Calculated properties

DFT-PBE run on scandium indium aluminum nitride ScInAl2N4 (P3m1, no. 156) (remark: doubtful: it includes the strain energy of another functional's geometry) finished: formation energy from the elements = -0.99 eV atom⁻¹
DFT-PBE run on ZrAs (P63/mmc), started as NiAs type finished: cell volume per atom = 21.0 Å³/atom
DFT-PBEsol run on B3GaP4 (P-43m, no. 215) (remark: doubtful: the gap is so narrow that the bands may be inverted) finished: hole effective mass mh* harmonically averaged over directions = 0.239 m₀
DFT-PBEsol run on ordered Mg0.5Zn0.5O (P3m1, no. 156), P3m1 ordering, 33% unlike pairs (remark: doubtful: it includes the strain energy of another functional's geometry) finished: formation energy from the elements = -2.05 eV atom⁻¹
DFT-r2SCAN run on ZrTi3O8 (P2), -0.8% uniaxial strain along [001] finished: cell volume per atom = 10.7 Å³/atom
LDA (VWN) run on Al3As2Sb (P2/m, no. 10) finished: DOS within ~0.4 eV of EF = 0.403 states/eV per atom
DFT (LDA) run on titanium tin selenide TiSnSe4 (P-3m1, no. 164), biaxially strained by +1.5% in the (0001) plane, cell otherwise fixed (remark: doubtful) finished: DOS within ~0.2 eV of EF = 0.223 states/eV per atom
HSE06@PBE run on ordered Ge0.5Si0.5O2 (F-43m, no. 216), lattice parameters set to SnSiO4 values finished: computed lowest direct bandgap = 3.640 eV
GLLB-SC run on yttrium tantalum niobium oxide Y2TaNbO8 (P2, no. 3) finished: hole effective mass mh* harmonically averaged over directions = 2.014 m₀
DFT-PBE run on Fe13Sn3 intermetallic (Pm-3m, no. 221), at a pressure of 10 GPa finished: DOS within ~0.4 eV of EF = 0.888 states/eV per atom, spin polarisation in the vicinity of the Fermi level = -16.04 %, highest spin moment of any atom = 2.556 μB
rigid-ion Morse (force field) run on MgZn2O3 (Cm), +1% biaxial strain in the (001) plane finished: E(ε) − E(0) = 1.114 meV per atom, mean in-plane stress σ∥ (positive = tensile) = 1.466 GPa
DFT-PBEsol run on thallium sodium iodide TlNaI2 (P4/mmm, no. 123) finished: formation energy from the elements = -1.01 eV atom⁻¹
PBE+D3(BJ) run on ordered InSe0.75S0.25 (P3m1, no. 156), +0.5% uniaxial strain parallel to [1-100] finished: hole effective mass mh* harmonically averaged over directions = 0.129 m₀, E(ε) − E(0) = 0.063 meV per atom, uniaxial stress (tension positive) = 0.277 GPa
PET-OMat-S (machine-learned potential) run on cobalt nickel boride CoNi3B2 (Fmm2, no. 42), -2% uniaxial strain parallel to [001] finished: cell volume per atom = 8.6 Å³/atom
rVV10 run on lead tin oxide PbSnO2 (Cmc21, no. 36), at a pressure of 3 GPa finished: longest O–neighbour distance in the first coordination sphere = 2.512 Å, ΔV/V0 = -6.753 %
PBE+D3(BJ) run on WSSe (P-3m1) finished: conduction-band effective mass = 0.50 m₀
DFT-PBEsol run on TlAg2PS4 (I-42m), on the lattice of KAg2PS4 finished: average nearest-neighbour interatomic distance = 2.316 Å, mean bond length between the Tl site and its 8 nearest neighbours = 3.279 Å
HSE06@PBE run on cubic perovskite caesium cadmium fluoride (Pm-3m, no. 221), -2% (001) biaxial strain finished: computed lowest direct bandgap = 6.845 eV
GFN1-xTB (tight binding) run on NbW2MoS8 (P3m1) finished: elastic stiffness constant C33 = 88.56 GPa, elastic stiffness constant C44 = 2.80 GPa
MACE-MPA-0 (machine-learned potential) run on CGeSi4 (P3m1, no. 156), -2% (0001) biaxial strain finished: cell volume per atom = 17.0 Å³/atom
DFT (LDA) run on molybdenum tin sulfide Mo6SnS8 (R-3, no. 148), +0.8% uniaxial strain parallel to [0001] (remark: doubtful) finished: DOS within ~0.4 eV of EF = 0.468 states/eV per atom
DFT-PBEsol run on ilmenite cadmium metastannate, +2% (10-10) biaxial strain finished: cell volume per atom = 13.3 Å³/atom
DFT-PBE run on cobalt nickel silicide CoNi3Si4 (R3, no. 146), -1.5% (0001) biaxial strain finished: computed bandgap energy = 0.00 eV
DFT-PBEsol run on Pb3Se2Te (P-3m1, no. 164), +1.5% (0001) biaxial strain finished: softest optical mode frequency at q = 0 (negative if unstable) = 34.57 cm⁻¹
PET-OMAD-S (machine-learned potential) run on ordered AlP0.25Sb0.75 (Pmm2, no. 25) finished: cell volume per atom = 26.6 Å³/atom
LAK run on La3Ti2N3O4 (I-4m2), -4.5% biaxial strain in the (001) plane finished: computed bandgap energy = 1.74 eV
DFT-PBE run on AsGa4N2P (P3m1, no. 156), +2.25% uniaxial strain parallel to [0001] finished: DOS within ~0.2 eV of EF = 0.094 states/eV per atom, E(ε) − E(0) = 4.731 meV per atom, uniaxial stress (tension positive) = 3.901 GPa
GFN1-xTB (tight binding) run on titanium disulphide (P-3m1, no. 164), -1.5% (0001) biaxial strain (remark: doubtful: it relaxed to a cell whose proportions differ from the given one's by over 8%) finished: cell volume per atom = 17.0 Å³/atom; vs experiment: unstrained TiS2 (P-3m1): volume 19.14 Å³/atom (diffraction)
HSEsol run on indium scandium oxide InScO3 (R32, no. 155), shear strain of +2.25% between the [1-100] and [0001] directions finished: computed bandgap energy = 4.38 eV
DFT (LDA) run on thallium scandium telluride TlScTe2 (P4/mmm, no. 123), lattice parameters set to TlGaTe2 values (remark: doubtful) finished: DOS within ~0.2 eV of EF = 0.798 states/eV per atom, mean Fermi velocity ⟨vF⟩ = 3.931 10⁵ m/s
DFT-PBE run on cobalt hydride CoH3 (R-3c, no. 167) finished: ρ = 4.672 g/cm³, average nearest-neighbour interatomic distance = 1.584 Å, cell parameter a = 3.905 Å, length of lattice vector c = 10.00 Å, mean bond length between the Co site and its 6 nearest neighbours = 1.584 Å
PET-OMat-S (machine-learned potential) run on PdPtNi2 intermetallic (R-3m, no. 166) finished: softest optical mode frequency at q = 0 (negative if unstable) = 62.39 cm⁻¹